When PtCu<sub>2</sub>Co<sub>2</sub> in R3m is calculated with EAM (force field), the Voigt–Reuss–Hill shear modulus is 50.28 GPa, the Young's modulus (Voigt–Reuss–Hill average) is 135.8 GPa, the elastic tensor component C<sub>11</sub> is 239.5 GPa, the elastic tensor component C<sub>12</sub> is 120.6 GPa, the elastic tensor component C<sub>13</sub> is 95.14 GPa and the elastic tensor component C<sub>33</sub> is 257.9 GPa.
When SnGe in P63mc is calculated with GGA-PBEsol, the Voigt–Reuss–Hill shear modulus is 31.64 GPa, the Young's modulus (Voigt–Reuss–Hill average) is 79.18 GPa, the energy relative to the P-3m1 phase is -79.91 meV/atom, the Poisson's ratio (Voigt–Reuss–Hill average) is 0.251, the Vickers hardness (empirical model) is 4.778 GPa and the longitudinal wave speed c<sub>L</sub> in a polycrystal is 4.133 km/s.
When TiMoN<sub>2</sub> in R-3m is calculated with PET-OMAD-S (machine-learned potential), the Voigt–Reuss–Hill shear modulus is 117.7 GPa, the Young's modulus (Voigt–Reuss–Hill average) is 311.7 GPa, the elastic tensor component C<sub>11</sub> is 440.5 GPa, the elastic tensor component C<sub>12</sub> is 200.8 GPa, the elastic tensor component C<sub>13</sub> is 249.6 GPa and the elastic tensor component C<sub>33</sub> is 381.3 GPa.
When InGa2Sb3 in Imm2 is calculated with PET-OMat-S (machine-learned potential), the Voigt–Reuss–Hill shear modulus is 23.51 GPa, the Young's modulus (Voigt–Reuss–Hill average) is 59.31 GPa, the Poisson's ratio (Voigt–Reuss–Hill average) is 0.261, the Vickers hardness (empirical model) is 3.550 GPa, the longitudinal wave speed c<sub>L</sub> in a polycrystal is 3.689 km/s and the polycrystalline transverse sound velocity is 2.097 km/s.
Experimentally, BaZrO3 (Pm-3m) at ambient pressure has a shear modulus of 97.2 GPa (polycrystal, 96% dense, 298 K) and a Young's modulus of 243 GPa. We ran GGA-PBEsol on cubic perovskite BaZrO<sub>3</sub> (at a pressure of 5 GPa) and found that its Voigt–Reuss–Hill shear modulus is 107.2 GPa, its Young's modulus (Voigt–Reuss–Hill average) is 269.4 GPa, its elastic tensor component C<sub>11</sub> is 365.6 GPa, its elastic tensor component C<sub>12</sub> is 94.34 GPa and its elastic tensor component C<sub>44</sub> is 91.51 GPa.
When Al<sub>2</sub>Sc<sub>3</sub>N<sub>5</sub> in C2/m is calculated with MACE-MPA-0 (machine-learned potential), the Voigt–Reuss–Hill shear modulus is 145.8 GPa and the Young's modulus (Voigt–Reuss–Hill average) is 358.2 GPa.
When MgAgP in P-62m is calculated with PET-OMat-S (machine-learned potential), the Voigt–Reuss–Hill shear modulus is 18.85 GPa, the Young's modulus (Voigt–Reuss–Hill average) is 52.39 GPa, the elastic tensor component C<sub>11</sub> is 117.9 GPa, the elastic tensor component C<sub>12</sub> is 79.42 GPa, the elastic tensor component C<sub>13</sub> is 49.73 GPa and the elastic tensor component C<sub>33</sub> is 122.5 GPa.
In the lab, Ge (Fd-3m) shows a shear modulus of 55 GPa (polycrystal, 298 K). In the lab, Ge (diamond, Fd-3m) shows a Young's modulus of 137.1 GPa (single crystal, in the (111) plane). When R8 Ge is calculated with GFN1-xTB (tight binding), the Voigt–Reuss–Hill shear modulus is 34.20 GPa, the Young's modulus (Voigt–Reuss–Hill average) is 86.18 GPa, the elastic tensor component C<sub>11</sub> is 113.4 GPa, the elastic tensor component C<sub>12</sub> is 41.16 GPa, the elastic tensor component C<sub>13</sub> is 36.27 GPa and the elastic tensor component C<sub>33</sub> is 88.80 GPa.
We ran GFN1-xTB (tight binding) on InGaAlP<sub>3</sub> in P3m1 and found that its Voigt–Reuss–Hill shear modulus is 32.92 GPa, its Young's modulus (Voigt–Reuss–Hill average) is 85.50 GPa, its elastic tensor component C<sub>11</sub> is 118.1 GPa, its elastic tensor component C<sub>12</sub> is 47.53 GPa, its elastic tensor component C<sub>13</sub> is 42.84 GPa and its elastic tensor component C<sub>33</sub> is 134.4 GPa.
We ran GGA-PBEsol on CsRbHfI<sub>6</sub> in F-43m and found that its Voigt–Reuss–Hill shear modulus is 5.90 GPa, its Young's modulus (Voigt–Reuss–Hill average) is 15.07 GPa, its elastic tensor component C<sub>11</sub> is 16.47 GPa, its elastic tensor component C<sub>12</sub> is 8.63 GPa and its elastic tensor component C<sub>44</sub> is 7.76 GPa.
When Nb<sub>5</sub>CN<sub>4</sub> in R-3m is calculated with PET-MAD-S 1.6 (machine-learned potential), the Voigt–Reuss–Hill shear modulus is 89.18 GPa, the Young's modulus (Voigt–Reuss–Hill average) is 241.2 GPa, the elastic tensor component C<sub>11</sub> is 386.4 GPa, the elastic tensor component C<sub>12</sub> is 195.3 GPa, the elastic tensor component C<sub>13</sub> is 235.3 GPa and the elastic tensor component C<sub>33</sub> is 342.7 GPa.
When SnSi<sub>11</sub> in P3m1 is calculated with SevenNet-l3i5 (machine-learned potential), the Voigt–Reuss–Hill shear modulus is 38.45 GPa, the Young's modulus (Voigt–Reuss–Hill average) is 99.07 GPa, the elastic tensor component C<sub>11</sub> is 135.2 GPa, the elastic tensor component C<sub>12</sub> is 53.58 GPa, the elastic tensor component C<sub>13</sub> is 44.31 GPa and the elastic tensor component C<sub>33</sub> is 147.9 GPa.
As measured, unstrained KBr (Fm-3m) has a shear modulus of 7.9 GPa and a C11 of 34.6 GPa (adiabatic). As measured, unstrained KBr (NaCl type, Fm-3m) has a C12 of 5.8 GPa (single crystal, 298 K, adiabatic). As measured, unstrained KBr (cubic, Fm-3m) has a Young's modulus of 26.9 GPa (single crystal). As measured, unstrained KBr (rock-salt, Fm-3m) has a C44 of 5.1 GPa (single crystal, 293 K). When KBr in Fm-3m (constrained to the KI lattice) is calculated with LDA, the Voigt–Reuss–Hill shear modulus is 6.10 GPa, the Young's modulus (Voigt–Reuss–Hill average) is 13.79 GPa, the elastic tensor component C<sub>11</sub> is 14.65 GPa, the elastic tensor component C<sub>12</sub> is 2.02 GPa and the elastic tensor component C<sub>44</sub> is 5.95 GPa.
We ran GFN1-xTB (tight binding) on Sn<sub>5</sub>Si<sub>3</sub> in R3m and found that its Voigt–Reuss–Hill shear modulus is 19.71 GPa, its Young's modulus (Voigt–Reuss–Hill average) is 53.49 GPa, its elastic tensor component C<sub>11</sub> is 91.92 GPa, its elastic tensor component C<sub>12</sub> is 49.84 GPa, its elastic tensor component C<sub>13</sub> is 45.11 GPa and its elastic tensor component C<sub>33</sub> is 96.42 GPa.
When GaAlPBi in Pmm2 is calculated with GGA-PBE, the Voigt–Reuss–Hill shear modulus is 29.43 GPa, the Young's modulus (Voigt–Reuss–Hill average) is 74.37 GPa, the Poisson's ratio (Voigt–Reuss–Hill average) is 0.264, the longitudinal wave speed c<sub>L</sub> in a polycrystal is 4.168 km/s, the polycrystalline transverse sound velocity is 2.361 km/s and the Θ<sub>D</sub> (elastic) is 262.3 K.
When Ga<sub>2</sub>TeSe in P-6m2 is calculated with MACE-MPA-0+D3(BJ) (machine-learned potential), the Voigt–Reuss–Hill shear modulus is 19.03 GPa, the Young's modulus (Voigt–Reuss–Hill average) is 48.06 GPa, the elastic tensor component C<sub>11</sub> is 75.04 GPa, the elastic tensor component C<sub>12</sub> is 23.55 GPa, the elastic tensor component C<sub>13</sub> is 16.67 GPa and the elastic tensor component C<sub>33</sub> is 48.68 GPa.
When Al<sub>5</sub>GaSb<sub>6</sub> in P31m is calculated with GGA-PBE, the Voigt–Reuss–Hill shear modulus is 28.50 GPa, the Young's modulus (Voigt–Reuss–Hill average) is 71.52 GPa, the elastic tensor component C<sub>11</sub> is 90.54 GPa, the elastic tensor component C<sub>12</sub> is 31.91 GPa and the elastic tensor component C<sub>13</sub> is 22.12 GPa.
We ran PET-MAD-S 1.6 (machine-learned potential) on YScGaN<sub>3</sub> in P3m1 and found that its Voigt–Reuss–Hill shear modulus is 83.84 GPa, its Young's modulus (Voigt–Reuss–Hill average) is 218.9 GPa, its elastic tensor component C<sub>11</sub> is 346.9 GPa, its elastic tensor component C<sub>12</sub> is 135.1 GPa, its elastic tensor component C<sub>13</sub> is 86.85 GPa and its elastic tensor component C<sub>33</sub> is 375.8 GPa.
We ran PET-OMAD-S (machine-learned potential) on TiV<sub>4</sub>Mo in F-43m and found that its Voigt–Reuss–Hill shear modulus is 40.37 GPa, its Young's modulus (Voigt–Reuss–Hill average) is 112.5 GPa, its elastic tensor component C<sub>11</sub> is 240.2 GPa, its elastic tensor component C<sub>12</sub> is 145.5 GPa and its elastic tensor component C<sub>44</sub> is 36.28 GPa.
We ran PET-MAD-S 1.6 (machine-learned potential) on CuAlGaSe<sub>4</sub> in I-4 and found that its Voigt–Reuss–Hill shear modulus is 18.81 GPa, its Young's modulus (Voigt–Reuss–Hill average) is 48.98 GPa, its elastic tensor component C<sub>11</sub> is 54.40 GPa, its elastic tensor component C<sub>12</sub> is 32.63 GPa, its elastic tensor component C<sub>13</sub> is 34.26 GPa and its elastic tensor component C<sub>33</sub> is 61.43 GPa.
We ran PET-OMat-S+D3(BJ) (machine-learned potential) on O1-NiO<sub>2</sub> in P-3m1 and found that its Voigt–Reuss–Hill shear modulus is 53.59 GPa, its Young's modulus (Voigt–Reuss–Hill average) is 129.0 GPa and its energy relative to the R-3m phase is -10.18 meV/atom.
When MnFeNi<sub>2</sub> in Pmmm is calculated with SevenNet-l3i5 (machine-learned potential), the Voigt–Reuss–Hill shear modulus is 64.36 GPa and the Young's modulus (Voigt–Reuss–Hill average) is 167.6 GPa.
We ran PET-OMAD-S (machine-learned potential) on In3GaP2As2 in R3m and found that its Voigt–Reuss–Hill shear modulus is 28.81 GPa, its Young's modulus (Voigt–Reuss–Hill average) is 74.62 GPa, its elastic tensor component C<sub>11</sub> is 104.8 GPa, its elastic tensor component C<sub>12</sub> is 40.85 GPa, its elastic tensor component C<sub>13</sub> is 35.39 GPa and its elastic tensor component C<sub>33</sub> is 113.3 GPa.
We ran Stillinger-Weber (force field) on Hg<sub>3</sub>Zn<sub>2</sub>S<sub>3</sub>Se<sub>2</sub> in R3m and found that its Voigt–Reuss–Hill shear modulus is 27.57 GPa, its Young's modulus (Voigt–Reuss–Hill average) is 73.17 GPa, its elastic tensor component C<sub>11</sub> is 110.6 GPa, its elastic tensor component C<sub>12</sub> is 51.93 GPa, its elastic tensor component C<sub>13</sub> is 48.72 GPa and its elastic tensor component C<sub>33</sub> is 115.2 GPa.
When MnFe<sub>2</sub>Co in Pmmm is calculated with MEAM (force field), the Voigt–Reuss–Hill shear modulus is 72.04 GPa, the Young's modulus (Voigt–Reuss–Hill average) is 191.3 GPa, the Poisson's ratio (Voigt–Reuss–Hill average) is 0.328, the longitudinal wave speed c<sub>L</sub> in a polycrystal is 5.904 km/s, the polycrystalline transverse sound velocity is 2.987 km/s and the Θ<sub>D</sub> (elastic) is 440.4 K.
When MnCr<sub>2</sub>Te<sub>4</sub> in C2/m is calculated with MACE-MPA-0 (machine-learned potential), the Voigt–Reuss–Hill shear modulus is 24.41 GPa and the Young's modulus (Voigt–Reuss–Hill average) is 60.62 GPa.
We ran GGA-PBE on CaSrSn<sub>2</sub>O<sub>6</sub> in P4/mmm and found that its Voigt–Reuss–Hill shear modulus is 83.14 GPa, its Young's modulus (Voigt–Reuss–Hill average) is 209.4 GPa, its elastic tensor component C<sub>11</sub> is 281.3 GPa, its elastic tensor component C<sub>12</sub> is 77.91 GPa and its elastic tensor component C<sub>13</sub> is 75.63 GPa.
We ran CHGNet 0.3.0 (machine-learned potential) on NbW2 in Fmmm and found that its Voigt–Reuss–Hill shear modulus is 47.38 GPa, its Young's modulus (Voigt–Reuss–Hill average) is 134.7 GPa, its Poisson's ratio (Voigt–Reuss–Hill average) is 0.421, its longitudinal wave speed c<sub>L</sub> in a polycrystal is 4.792 km/s, its polycrystalline transverse sound velocity is 1.766 km/s and its Θ<sub>D</sub> (elastic) is 233.2 K.
When Pd<sub>3</sub>Co<sub>3</sub>Si<sub>2</sub> in Pmmm is calculated with SevenNet-l3i5 (machine-learned potential), the Voigt–Reuss–Hill shear modulus is 62.33 GPa and the Young's modulus (Voigt–Reuss–Hill average) is 168.0 GPa.
When AgTe<sub>3</sub> in Im-3m is calculated with MACE-MPA-0 (machine-learned potential), the Voigt–Reuss–Hill shear modulus is 19.41 GPa, the Young's modulus (Voigt–Reuss–Hill average) is 51.21 GPa, the elastic tensor component C<sub>11</sub> is 101.3 GPa, the elastic tensor component C<sub>12</sub> is 20.14 GPa, the elastic tensor component C<sub>44</sub> is 11.25 GPa and the Poisson's ratio (Voigt–Reuss–Hill average) is 0.319.
Experiment gives Te (P3121) a shear modulus of 16.7 GPa (polycrystal, 298 K), a Young's modulus of 41 GPa, a C11 of 34.4 GPa (trigonal, single crystal, 298 K), a C12 of 9.1 GPa (single crystal) and a C13 of 25 GPa (single crystal, 295 K, sound velocity). We ran r²SCAN on Te in P3<sub>1</sub>21 and found that its Voigt–Reuss–Hill shear modulus is 11.36 GPa, its Young's modulus (Voigt–Reuss–Hill average) is 27.69 GPa, its elastic tensor component C<sub>11</sub> is 20.84 GPa, its elastic tensor component C<sub>12</sub> is 5.42 GPa and its elastic tensor component C<sub>13</sub> is 16.84 GPa.
When unstrained AgGaS2 (I-42d) is measured, the shear modulus is 19 GPa, the Young's modulus is 52 GPa, the C12 is 56 GPa (average of published measurements) and the C13 is 59.6 GPa (average of published measurements). When unstrained AgGaS2 (chalcopyrite, I-42d) is measured, the C33 is 75.8 GPa (Brillouin scattering). When unstrained AgGaS2 (tetragonal, I-42d) is measured, the C11 is 87.9 GPa (single crystal, 298 K). We ran MACE-MPA-0 (machine-learned potential) on AgGaS<sub>2</sub> in I-42d (constrained to the AgGaSe<sub>2</sub> lattice) and found that its Voigt–Reuss–Hill shear modulus is 18.55 GPa, its Young's modulus (Voigt–Reuss–Hill average) is 45.26 GPa, its elastic tensor component C<sub>11</sub> is 47.93 GPa, its elastic tensor component C<sub>12</sub> is 18.93 GPa, its elastic tensor component C<sub>13</sub> is 16.70 GPa and its elastic tensor component C<sub>33</sub> is 42.70 GPa.